DFT results

HSE06 predicts that silver on the zinc site (AgZn) in sphalerite zinc monoselenide (1 of 16 replaced) has a theoretical largest energy gap near the Fermi level of 2.099 eV and a theoretical E_gap (HOMO-LUMO) of 0.000 eV. As measured, undoped ZnSe (F-43m) has a band gap of 2.58 eV (298 K, direct).
r²SCAN predicts that phosphorus on the oxygen site (PO) in magnesium metagermanate ilmenite (1 of 24 replaced) (remark: doubtful) has a theoretical largest energy gap near the Fermi level of 1.577 eV. In the lab, undoped MgGeO3 (Pbca) shows an optical gap of 5.68 eV (polycrystal, 295 K, diffuse reflectance).
HSE06 predicts that S substituting for O (5-fold site) in Sr2MgTeO6 (space group C2/m) (1 in 24) has a theoretical largest energy gap near the Fermi level of 4.059 eV and a theoretical E_gap (HOMO-LUMO) of 4.059 eV.
HSE06 predicts that sulfur on the tellurium site (STe) in Ga2SnTe (space group I-42d) (1 of 10 replaced) has a theoretical largest energy gap near the Fermi level of 0.644 eV and a theoretical E_gap (HOMO-LUMO) of 0.644 eV.